We ran HSE06 on BaPdBi2O6 (R3) and found that its calculated smallest direct gap is 2.457 eV. When strontium hexafluorogermanate (SrGeF6) (Fm-3m, cubic) is calculated with PBEsol, the volume is 18.5 Å³ per atom. We ran HSE06 on Ta3C2 (tantalum carbide) (R-3m, rhombohedral) and found that its density of states within about 0.2 eV of the Fermi level is 0.223 states/eV per atom. We ran r2SCAN+SOC on the V-Pd-Cu-Au compound V6Pd2CuAu (Amm2, orthorhombic) and found that its density of states within about 0.4 eV of the Fermi level is 0.840 states/eV per atom and its energy of mixing from V3PdCu and V3PdAu in the I4mm structure is 8.918 meV/atom. We ran PBEsol on the Mg-Ag-Cu compound Mg3AgCu2 (P-3m1, trigonal) and found that its density of states within about 0.2 eV of the Fermi level is 0.305 states/eV per atom, its shear modulus (Hill average) is 32.84 GPa, its Young's modulus (Hill average) is 86.02 GPa, its elastic constant C11 is 138.4 GPa, its elastic constant C12 is 53.68 GPa and its elastic constant C13 is 33.92 GPa. When Ga2AlBN4 (P3m1, trigonal) is calculated with PET-OMat-S (machine-learned potential), the shear modulus (Hill average) is 57.53 GPa, the Young's modulus (Hill average) is 157.4 GPa, the elastic constant C11 is 264.2 GPa, the elastic constant C12 is 201.8 GPa, the elastic constant C13 is 102.9 GPa and the elastic constant C33 is 456.6 GPa. We ran HSE06 on nickel(II) stannate (NiSnO3) (R3c, rhombohedral) (remark: not the ground state) and found that its calculated band gap is 2.71 eV. When A15 Ta3Sn (-1.5% uniaxial strain parallel to [111]) is calculated with r2SCAN, the volume is 18.6 Å³ per atom. As measured, unstrained Ta3Sn (Pm-3n) has a volume of 18.36 Å³/atom (diffraction). When Pt3Sn2S2 (platinum tin sulfide) (R-3m, rhombohedral) is calculated with PET-OMat-S (machine-learned potential) (remark: doubtful: the cell is unstable against strain in DFT), the elastic constant C44 is 34.65 GPa and the Poisson's ratio (Hill average) is 0.416. When TiPtSi (titanium platinum silicide) (F-43m, cubic) (under an applied pressure of 2 GPa) is calculated with HSE06, the calculated band gap is 1.64 eV. When Na3Ir3Se5S (Cm, monoclinic) is calculated with PET-OMAD-S (machine-learned potential), the formation energy is -0.61 eV per atom. We ran optB88-vdW on Ti2HfSb (titanium hafnium antimonide) (P4/mmm, tetragonal) (fixed Ti2NbSb cell) and found that its calculated band gap is 0.00 eV. We ran r2SCAN on K2Mg3PbP4 (potassium magnesium lead phosphide) (C222, orthorhombic) and found that its volume is 26.3 Å³ per atom. We ran HSE06 on Mg2Hg4Te3Se3 (P1) and found that its density is 6.453 g/cm³, its mean distance to the nearest neighbour is 2.666 Å, its lattice constant a is 7.730 Å, its lattice constant b is 7.731 Å, its lattice constant c is 7.736 Å and its mean distance from Te to its 4 nearest neighbours is 2.805 Å. When rock-salt NaCl (Fm-3m) is calculated with r2SCAN, the mean lattice thermal conductivity at 300 K is 6.565 W/(m K) and the mean lattice thermal conductivity at 300 K with a single isotope of each element is 6.718 W/(m K). Experiment gives it a thermal conductivity of 6.5 W/(m K) (halite, 298 K). We ran vdW-DF-cx+SOC on the Ni-Pb compound Ni5Pb (Cmmm, orthorhombic) and found that its net magnetic moment is 0.10 μB per atom. When K3GaP2O8 (C2/m, monoclinic) is calculated with PBEsol, the formation energy is -2.25 eV per atom. When Zn5S2Se2Te (R3m, rhombohedral) ((10-10) plane strained biaxially by -1.5%) is calculated with r2SCAN+D3(BJ), the volume is 21.8 Å³ per atom. We ran r2SCAN on the Mg-Sc-In compound MgSc2In (Fm-3m, cubic) and found that its elastic constant C44 is 71.55 GPa and its Poisson's ratio (Hill average) is 0.271. We ran RPA@r2SCAN on L21 MgNi2Sb and found that its formation energy is -0.25 eV per atom. We ran r2SCAN on Cs2PuBrCl5 (Cm, monoclinic) (remark: doubtful: it includes the strain energy of another functional's geometry) and found that its formation energy is -2.23 eV per atom. We ran HSE06+D3 on silver(I) iodide (AgI) (P-3m1, trigonal) and found that its volume is 33.5 Å³ per atom. Experiment gives AgI (P6mm) a volume of 34.45 Å³/atom (diffraction). We ran PET-OMat-S (machine-learned potential) on Sn3Ge2Si3 (P3m1, trigonal) and found that its formation energy is 0.17 eV per atom. We ran MACE-MPA-0 (machine-learned potential) on Pb4SnTe5 (I4/mmm) and found that its bulk modulus is 38 GPa. When BaPt2B2C (I4/mmm) is calculated with HSE06, the density of states within about 0.2 eV of the Fermi level is 0.125 states/eV per atom. When TaNb2S6 (tantalum niobium sulfide) (Cm, monoclinic) is calculated with HSE06+D3(BJ), the formation energy is -1.27 eV per atom. We ran HSE06 on HgTl2PbCl4 (C2/m) (-1% biaxial strain in the (100) plane) and found that its calculated smallest direct gap is 3.183 eV. When the Zr-Ti-Sn compound Zr5TiSn2 (I4/mmm, tetragonal) is calculated with HISS, the calculated band gap is 0.00 eV. When Sr3GaPO3 (P63/mmc, hexagonal) is calculated with r2SCAN (remark: without LO-TO splitting), the highest zone-center phonon frequency is 813 cm⁻¹. We ran r2SCAN on the Hf-Ag-Zn compound HfAg2Zn (Fm-3m, cubic) and found that its density of states within about 0.2 eV of the Fermi level is 0.344 states/eV per atom, its mean Fermi velocity is 6.523 10⁵ m/s, its Drude plasma energy (mean over directions) is 4.865 eV and its resistivity times mean free path, ρλ (mean over directions) is 14.40 10⁻¹⁶ Ω m². When the Hf-Zr-Mn compound HfZrMn4 (F-43m, cubic) (-0.5% uniaxial strain parallel to [110]) is calculated with PET-OMat-S (machine-learned potential) (remark: without LO-TO splitting), the highest zone-center phonon frequency is 311 cm⁻¹. We ran DD-RSH-CAM on Na2AcYSe4 (P2/m) and found that its calculated smallest direct gap is 3.441 eV.